Simulation summary

Q: What does PET-OMat-S (machine-learned potential) give for wurtzite-derived Mg$_2$PN$_3$ (under biaxial strain of +2% in the (100) plane)?
A: The energy relative to the unstrained structure is 7.382 meV/atom and the average in-plane stress (tensile positive) is 5.359 GPa.

Task: estimate the AM05 result for orthorhombic Sr$_2$CuPdAl$_6$ (Amm2, orthorhombic).
Answer: mean density of states in a window of roughly ±0.4 eV centred on E$_F$ 0.417 states/eV per atom and E$_{mix}$ (ref. SrPdAl$_3$ and SrCuAl$_3$, both I4mm) -1.134 meV/atom

Task: estimate the RPA@r2SCAN result for C15b Laves phase MgCu$_4$Sn.
Answer: formation energy -0.16 eV/atom

Task: estimate the DFT (PBEsol) result for rhombohedral Hf$_2$CdC (R$\bar{3}$m, rhombohedral).
Answer: cell volume per atom 17.0 A^3/atom

Task: estimate the DFT (PBEsol) result for CsRbK2Br4 (P2/m).
Answer: polycrystalline transverse sound velocity 1.464 km/s and Debye temperature from elastic wave velocities 143.1 K

Q: What does PBEsol+SOC give for tetragonal CoPd$_3$ (P4/mmm, tetragonal)?
A: The net magnetization is 0.71 μ_B/atom.
As measured, CoPd3 (phase not stated) has a saturation moment per atom of 0.85 μB (extrapolated to 0 K and infinite field, magnetic induction).

Task: estimate the SCAN0 result for hexagonal BaF$_2$ (P$\bar{6}$2m, hexagonal).
Answer: calculated E$_g$ (direct) 9.567 eV
When BaF2 (fluorite, Fm-3m) is measured, the smallest direct gap is 11.0 eV (single crystal, Γ15-Γ1 interband transition, above exciton peak, reflection spectra).

Task: estimate the hybrid DFT (HSE06) result for In4NP2As (Cm).
Answer: formation energy -0.13 eV/atom

Task: estimate the MACE-MPA-0 (machine-learned potential) result for tetragonal TiPt$_5$P (P4/mmm, tetragonal) (strained +2.25% in shear between [110] and [001]) (remark: without LO-TO splitting).
Answer: highest Γ-point phonon frequency 320 cm-1

Task: estimate the GW (G0W0 from r2SCAN) result for rhombohedral NaYS$_2$ (R$\bar{3}$m, rhombohedral).
Answer: calculated energy band gap 3.85 eV
When NaYS2 (R-3m) is measured, the band gap is 4.01 eV (doped, band edge in photoluminescence excitation).

Q: What does RS-DDH give for tetragonal BaHfN$_2$ (P4/nmm, tetragonal)?
A: The calculated E$_g$ (direct) is 2.437 eV.
When it is measured, the smallest direct gap is 2.18 eV (298 K, diffuse reflectance).

Task: estimate the DFT (PBEsol) result for orthorhombic Ag$_2$HgGeSe$_2$Te$_2$ (Fmm2, orthorhombic).
Answer: bulk modulus 50 GPa

Q: What does hybrid DFT (HSE06) give for rhombohedral ordered Cd$_{0.25}$Zn$_{0.75}$O (R3m, rhombohedral) (under biaxial strain of -0.8% in the (11$\bar{2}$0) plane)?
A: The lowest zone-centre optic mode frequency (negative when imaginary) is 45.42 cm-1.

Task: estimate the PET-MAD-S 1.6 (machine-learned potential) result for tetragonal La$_2$Sc$_2$Sn$_2$N (I4/mmm, tetragonal).
Answer: formation energy -1.27 eV/atom

Task: estimate the PET-OMat-S (machine-learned potential) result for Zr4RhGa (I422) (remark: without LO-TO splitting).
Answer: highest Γ-point phonon frequency 237 cm-1

Q: What does evGW0@PBEsol give for tetragonal CaPb$_2$SnTe$_4$ (P4/mmm, tetragonal)?
A: The calculated energy band gap is 0.74 eV.

Q: What does DFT (PBEsol) give for rhombohedral LaNiCuGa (R3m, rhombohedral) ([1$\bar{1}$00] axis strained uniaxially by +3%)?
A: The cell volume per atom is 18.5 A^3/atom.

Task: estimate the DFT (r2SCAN) result for rhombohedral Sr$_2$AuP (R$\bar{3}$m, rhombohedral).
Answer: calculated E$_g$ (direct) 0.672 eV

Task: estimate the r2SCAN+rVV10 result for rhombohedral WZrTe$_4$ (R3m, rhombohedral).
Answer: mean density of states in a window of roughly ±0.2 eV centred on E$_F$ 0.234 states/eV per atom

Task: estimate the optB88-vdW result for CoCuAl2 (Fm-3m).
Answer: cell volume per atom 12.6 A^3/atom

Task: estimate the DFT (PBEsol) result for beta-TiCu$_3$ (remark: without LO-TO splitting).
Answer: highest Γ-point phonon frequency 278 cm-1

Q: What does MS-B86bl give for trigonal In$_6$P$_5$Sb (P3m1, trigonal)?
A: The calculated energy band gap is 0.00 eV.
Experiment gives In6P5Sb (alloy, F-43m) a band gap of 1.03 eV (film, 10 K, fit to optical absorption spectrum).

Q: What does r2SCAN+D3(BJ) give for monoclinic MgPbBr$_4$ (P2/m, monoclinic)?
A: The lattice parameter a is 6.286 angstrom, the b-axis lattice constant is 4.030 angstrom, the cell length c is 7.356 angstrom, the density is 4.916 g/cm3, the mean distance to the closest neighbouring atom is 2.758 angstrom and the average distance between Mg and its 6 nearest neighbours is 2.713 angstrom.

Task: estimate the DFT (PBEsol) result for tetragonal RuRh$_4$Ga$_5$ (P4/mmm, tetragonal) (fixed RuRh$_4$Al$_5$ cell).
Answer: lowest zone-centre optic mode frequency (negative when imaginary) 58.92 cm-1